Calculations on tetragonal LaWO4 (I41/a) with PET-MAD-S 1.6 (machine-learned potential) yield a volume of 14 Å³ per atom. Calculations on monoclinic Mn2RhSe4 (C2/m) (spin-parallel state) with DFT (PBEsol) yield a volume of 17 Å³ per atom. With DFT (PBEsol), we obtain for NiAu3In (I4mm) (-1% biaxial strain in the (100) plane) a volume of 16 Å³ per atom. Calculations on tetragonal Hf5In4Al (P4/mmm) with r2SCAN meta-GGA yield a volume of 21 Å³ per atom. Calculations on trigonal CdGeTeO6 (P-31m) ((0001) in-plane biaxial strain of -1%) with rev-vdW-DF2 yield a volume of 13 Å³ per atom. With SG4, we obtain for hexagonal BaHgGe (P63/mmc) a volume of 29 Å³ per atom. Calculations on Co3Zn2Ge (P-3m1) with PET-OMat-S (machine-learned potential) yield a volume of 12 Å³ per atom. With DFT (PBEsol), we obtain for cubic CrZn (Pm-3m) a volume of 13 Å³ per atom. Calculations on monoclinic Na2ScTiO4 (P2/m) with r2SCAN meta-GGA yield a volume of 11 Å³ per atom. Calculations on cubic Mg3CuN (Pm-3m) with rSCAN yield a volume of 15 Å³ per atom. Calculations on SrMg2Sb2O8 (R-3) (+1.5% biaxial strain in the (0001) plane) with DFT (PBEsol) yield a volume of 13 Å³ per atom. With r2SCAN meta-GGA, we obtain for rhombohedral In3Bi3Se7S (R3m) ((11-20) in-plane biaxial strain of +1.5%) a volume of 30 Å³ per atom. Calculations on cubic AgGa (Pm-3m) with DFT-LDA yield a volume of 16 Å³ per atom. In the lab, it shows a volume of 15.94 Å³/atom (diffraction). Calculations on rhombohedral HgCd3STe3 (R3m) with DFT (PBEsol) yield a volume of 32 Å³ per atom. Calculations on Nb2Si3C5 (I-4m2) (-1.2% biaxial strain in the (001) plane) with SevenNet-l3i5 (machine-learned potential) yield a volume of 12 Å³ per atom. With MACE-MPA-0 (machine-learned potential), we obtain for HgSnZn2Te4 (C2/m) a volume of 27 Å³ per atom. Calculations on monoclinic PbHfSiO5 (C2/c) ((100) in-plane biaxial strain of +0.75%) with DFT (PBEsol) yield a volume of 14 Å³ per atom. With r2SCAN meta-GGA, we obtain for trigonal VMo2Si3C6 (P3m1) a volume of 11 Å³ per atom. Calculations on triclinic Li2HgSiSSe3 (P1) (ordered P1 structure with 67% unlike-atom pairs) with r2SCAN meta-GGA yield a volume of 23 Å³ per atom. Calculations on orthorhombic TiMo2Pt2Al4 (C222) (at a pressure of 4 GPa) with PET-OMat-S (machine-learned potential) yield a volume of 15 Å³ per atom. Calculations on Hf2Ga3 (Cmcm) with r2SCAN+rVV10 yield a volume of 18 Å³ per atom. As measured, Hf2Ga3 (Fdd2) has a volume of 17.53 Å³/atom (diffraction). Calculations on InAlSbAs (Pmm2) with PET-OMat-S (machine-learned potential) yield a volume of 30 Å³ per atom. With DFT (PBEsol), we obtain for Mg2SnO4 (Cmc21) a volume of 11 Å³ per atom. Calculations on rhombohedral Mg2NiCu3 (R-3m) with EAM (force field) yield a volume of 15 Å³ per atom.